NbRu4Al3 in I4/mmm
functional: r²SCAN
density of states within about 0.4 eV of the Fermi energy: 0.497 states/eV per atom
relative energy E_rel (reference: P4/mmm ordering): 20.43 meV per atom

Tl4MnSnF12 in R-3m
functional: r²SCAN
E_f: -2.45 eV/atom

Ba2TiOS3 in Immm
functional: GGA-PBEsol
remark: without LO-TO splitting
highest-frequency Γ mode without LO–TO splitting: 335 1/cm

Pd2Cd in P63/mmc
functional: r²SCAN
density ρ: 10.84 g cm⁻³
mean distance to the closest neighbouring atom: 2.677 angstrom
length of lattice vector a: 4.583 angstrom
c: 5.478 angstrom
⟨d_NN⟩ (Cd site, 11-fold coordination): 2.845 angstrom

silicon (Si) in C2/m, +3.6% biaxial strain in (010), no Poisson relaxation
functional: rMS-RPBEl
remark: doubtful: the k-points may have missed a band edge, or a crossing of bands
CBM effective mass: 0.33 m₀
expt.: unstrained Si (phase not stated): electron mass 0.19 m_e (smallest effective mass)

VBSe in R-3m, lattice parameters set to NbBSe values
functional: HSEsol
calculated band gap E_g: 0.00 eV

SrAg2Sn3 in P6/mmm, lattice parameters set to SrAg2Al3 values
functional: WC
density of states within about 0.2 eV of the Fermi energy: 0.319 states/eV per atom

monoclinic NaHO
functional: GGA-PBEsol
E_f: -1.35 eV/atom
expt.: NaHO (Cmcm): formation enthalpy -425.8 kJ/mol (298 K)

PdIn5 in P4/mmm, -0.75% uniaxial strain along [110]
functional: r²SCAN+rVV10
mean atomic volume: 24.6 Å^3/atom

MnFe5Tl4 in P4/mmm, lattice parameters set to MnFe5Al4 values
functional: GGA-PBEsol
net spin moment: 0.60 μB per atom

Mg2SnCdSe4 in C2/m, +1.5% (010) biaxial strain
functional: GGA-PBEsol
total energy per atom referenced to zero strain: 3.346 meV per atom
mean biaxial stress (tension positive): 1.630 GPa

Ni6PtGe4 in P3m1
functional: SCAN+rVV10
remark: doubtful: it includes the strain energy of another functional's geometry
E_f: -0.28 eV/atom

Rb2CdPb in Cmcm, lattice parameters set to Cs2CdPb values
functional: HSE
calculated band gap E_g: 0.29 eV

wurtzite mercury telluride in P63mc
functional: r²SCAN+rVV10
calculated band gap E_g: 0.00 eV
expt.: HgTe (F-43m): band gap 0 eV (a semimetal, at an unstated temperature)

Ba2SrCu3As3 in R32, ordering with R32 symmetry, 42% of pairs unlike
functional: optB88-vdW
density of states within about 0.4 eV of the Fermi energy: 0.280 states/eV per atom

Ru2Ir9Co in P4/mmm, +2.4% biaxial strain in (001), no Poisson relaxation
functional: r²SCAN
remark: doubtful
maximum local spin moment: 2.213 μB